Calculated properties

According to DFT (LDA), rutile rhodium dioxide (at the lattice parameters of IrO₂) (remark: without LO-TO splitting) has a highest-frequency Γ mode without LO–TO splitting of 755 cm⁻¹. At the MACE-MPA-0 (machine-learned potential) level, ScLa₃N [Pm3̄m] (remark: without LO-TO splitting) shows a highest-frequency Γ mode without LO–TO splitting of 187 cm⁻¹. According to DFT-PBEsol, TiAgCu2 [I-4m2] (remark: without LO-TO splitting) has a highest-frequency Γ mode without LO–TO splitting of 260 cm⁻¹. At the SevenNet-0 (machine-learned potential) level, PdHf₂ [I4/mmm] (biaxially strained by -0.5% in the (001) plane) (remark: without LO-TO splitting) shows a highest-frequency Γ mode without LO–TO splitting of 153 cm⁻¹. According to DFT-PBEsol, tetragonal diplatinum silicide (biaxially strained by -1.5% in the (001) plane) (remark: without LO-TO splitting) has a highest-frequency Γ mode without LO–TO splitting of 353 cm⁻¹. At the DFT-PBE level, yttrium monotelluride (YTe) [P6̄m2] (remark: without LO-TO splitting) shows a highest-frequency Γ mode without LO–TO splitting of 171 cm⁻¹. At the DFT-PBEsol level, hexagonal zinc selenide (remark: without LO-TO splitting) shows a highest-frequency Γ mode without LO–TO splitting of 216 cm⁻¹. Experiment gives ZnSe (zinc blende, F-43m) a highest zone-centre phonon of 205 cm⁻¹ (powder, 300 K, Raman scattering). According to PET-OMAD-S (machine-learned potential), PtRuHfSi₂ [I4̄m2] (remark: without LO-TO splitting) has a highest-frequency Γ mode without LO–TO splitting of 581 cm⁻¹. At the DFT-PBEsol level, half-Heusler SnAuSc (at a pressure of 1.5 GPa) (remark: without LO-TO splitting) shows a highest-frequency Γ mode without LO–TO splitting of 214 cm⁻¹. According to DFT-PBEsol, rock-salt potassium fluoride (at a pressure of 10 GPa) (remark: without LO-TO splitting) has a highest-frequency Γ mode without LO–TO splitting of 277 cm⁻¹. Experimentally, KF (Fm-3m) at ambient pressure has a highest zone-centre phonon of 185.8 cm⁻¹. According to PET-OMat-S (machine-learned potential), TiGe3 [I4/mmm] (remark: without LO-TO splitting) has a highest-frequency Γ mode without LO–TO splitting of 208 cm⁻¹. According to DFT-PBEsol, K₃BrO [Pm3̄m] (remark: without LO-TO splitting) has a highest-frequency Γ mode without LO–TO splitting of 246 cm⁻¹. According to PET-OMAD-S (machine-learned potential), L12 Pd3Sn [Pm-3m] (remark: without LO-TO splitting) has a highest-frequency Γ mode without LO–TO splitting of 203 cm⁻¹. According to DFT-PBEsol, HgMgS₂ [P4̄m2] (biaxially strained by -1% in the (001) plane) (remark: without LO-TO splitting) has a highest-frequency Γ mode without LO–TO splitting of 348 cm⁻¹. At the DFT-PBEsol level, NbVCO [P3m1] (remark: without LO-TO splitting) shows a highest-frequency Γ mode without LO–TO splitting of 705 cm⁻¹. At the DFT-PBEsol level, GaAlN2 [P4/mmm] (-3% uniaxial strain along [001]) (remark: without LO-TO splitting) shows a highest-frequency Γ mode without LO–TO splitting of 708 cm⁻¹. At the DFT-PBE level, rock-salt sodium chloride (remark: without LO-TO splitting) shows a highest-frequency Γ mode without LO–TO splitting of 151 cm⁻¹. Measurements on NaCl (Fm-3m) find a highest zone-centre phonon of 164 cm⁻¹ (film, far-infrared transmission). At the DFT-PBEsol level, Ti₂HfN₃ [I4/mmm] (remark: without LO-TO splitting) shows a highest-frequency Γ mode without LO–TO splitting of 619 cm⁻¹. According to DFT-PBEsol, L12 scandium trialuminide (at a pressure of 5 GPa) (remark: without LO-TO splitting) has a highest-frequency Γ mode without LO–TO splitting of 365 cm⁻¹. At the PET-OMAD-S (machine-learned potential) level, SnKSb [P6₃mc] (remark: without LO-TO splitting) shows a highest-frequency Γ mode without LO–TO splitting of 169 cm⁻¹. At the DFT-PBEsol level, Al₂NbTa [Fm3̄m] (remark: without LO-TO splitting) shows a highest-frequency Γ mode without LO–TO splitting of 300 cm⁻¹. At the DFT-PBEsol level, ZnCu₂Li [Fm3̄m] (remark: without LO-TO splitting) shows a highest-frequency Γ mode without LO–TO splitting of 431 cm⁻¹. According to PET-OMAD-S (machine-learned potential), antifluorite diiridium phosphide (remark: without LO-TO splitting) has a highest-frequency Γ mode without LO–TO splitting of 332 cm⁻¹. At the MEAM (force field) level, rock-salt niobium monocarbide (at a pressure of 4 GPa) (remark: without LO-TO splitting) shows a highest-frequency Γ mode without LO–TO splitting of 533 cm⁻¹. Measurements on NbC (Fm-3m) at ambient pressure find a zone-centre TO phonon of 17 THz (zone-centre optical mode, TO and LO not distinguished). At the DFT-PBEsol level, D022 NbAl3 [I4/mmm] (+2% uniaxial strain along [110], other dimensions held) (remark: without LO-TO splitting) shows a highest-frequency Γ mode without LO–TO splitting of 360 cm⁻¹. At the DFT-PBEsol level, TaW2 [I4/mmm] (remark: without LO-TO splitting) shows a highest-frequency Γ mode without LO–TO splitting of 210 cm⁻¹. At the PET-OMat-S (machine-learned potential) level, In₂CuCo [Fm3̄m] (remark: without LO-TO splitting) shows a highest-frequency Γ mode without LO–TO splitting of 160 cm⁻¹. At the DFT-PBEsol level, Cu₂BaSe₂ [I4/mmm] (biaxially strained by -0.5% in the (001) plane) (remark: without LO-TO splitting) shows a highest-frequency Γ mode without LO–TO splitting of 185 cm⁻¹. At the PET-OMAD-S (machine-learned potential) level, VZrC₂ [P4/mmm] (remark: without LO-TO splitting) shows a highest-frequency Γ mode without LO–TO splitting of 721 cm⁻¹. According to DFT-r2SCAN, NbTiN₂ [P6̄m2] (remark: without LO-TO splitting) has a highest-frequency Γ mode without LO–TO splitting of 626 cm⁻¹. At the DFT-PBEsol level, Al₂NiRu [Fm3̄m] (remark: without LO-TO splitting) shows a highest-frequency Γ mode without LO–TO splitting of 348 cm⁻¹. According to DFT-r2SCAN, AlB2-type titanium diboride [P6/mmm] (uniaxial strain ε = -1.2% along [11̄00]) (remark: without LO-TO splitting) has a highest-frequency Γ mode without LO–TO splitting of 930 cm⁻¹.